- HfRuAl2 (F-43m): GLLB-SC hole conductivity effective mass (directional harmonic mean) 0.495 m0
- ZnSb2Se (R3m): PET-OMAD-S+D3(BJ) (machine-learned potential) G_VRH 20.08 GPa, polycrystalline Young's modulus (Hill) 52.45 GPa, second-order elastic constant C11 80.85 GPa, second-order elastic constant C12 32.47 GPa, second-order elastic constant C13 27.13 GPa, second-order elastic constant C33 72.08 GPa
- Sc3TiIn4 (I4/mmm), on the lattice of LuSc3In4: r2SCAN (remark: without LO-TO splitting) ω_max(Γ) 219 cm⁻¹
- Ta2CrCu (Fm-3m): r2SCAN+SOC average DOS within approximately ±0.2 eV of the Fermi level 0.722 states/eV per atom
- ZnP2 (P63/mmc): r2SCAN (remark: doubtful) average DOS within approximately ±0.2 eV of the Fermi level 0.342 states/eV per atom
- KNaMgZnP2 (Pmm2): RS-DDH theoretical energy gap 1.84 eV
- YAlWO6 (P312): PBEsol effective mass of electrons 1.11 m0
- chalcopyrite CuInSe2 (I-42d), +0.8% biaxial strain in the (110) plane: PET-OMat-S (machine-learned potential) volume per atom 25.6 Å³ per atom; vs expt.: unstrained CuInSe2 (I-42d): volume 24.30 Å³/atom (293 K, diffraction)